First-principles data

Li2GaAlO4 in C2/m, (010) surface, 4.3 Å film; HSE06@PBE; theoretical smallest direct gap: 3.697 eV
4H-tin disulfide; GGA-PBEsol; theoretical smallest direct gap: 1.338 eV [lab value: SnS2 (CdI2 type (C6), P-3m1): smallest direct gap = 2.88 eV (direct transition, optical absorption)]
Ga5P2As3 in R3m, (11-20) surface, 8.0 Å film; LDA; theoretical smallest direct gap: 1.316 eV [lab value: bulk GaAs0.6P0.4 (alloy, F-43m): band gap = 1.91 eV (300 K)]
Na3Ag2Cl5 in Immm, (010) surface, 8.3 Å film; PBE0+D3(BJ); theoretical smallest direct gap: 4.340 eV
monoclinic sodium hydroxide(010), 10.1 Å film; HSE; theoretical smallest direct gap: 4.112 eV
epsilon-molybdenum trioxide; HSEsol; theoretical smallest direct gap: 4.201 eV [lab value: MoO3 (orthorhombic alpha-MoO3, Pnma): smallest direct gap = 3.2 eV (nanostructure, diffuse reflectance spectroscopy)]
Si2Ge2H, sheet, with F for the outermost H; HSE06@PBE; theoretical smallest direct gap: 1.150 eV
ordered W₀.₅Mo₀.₅Se₁.₅Te₀.₅ in No. 10, freestanding sheet, 1 layer; GGA-PBE; theoretical smallest direct gap: 1.495 eV
AgLiCl₂(101̄0) in No. 166, 5.4 Å film; r²SCAN; theoretical smallest direct gap: 2.898 eV
ordered Sr₀.₅Ca₀.₅S₀.₅Te₀.₅(112̄0) in No. 160, 4.4 Å film; PBE0@PBE; theoretical smallest direct gap: 3.895 eV
Ga₃PAs₂(100) in No. 44, 5.9 Å film; HSE06@PBE; theoretical smallest direct gap: 1.388 eV
B1 magnesium sulfide(001), 15.7 Å film; LDA; theoretical smallest direct gap: 2.826 eV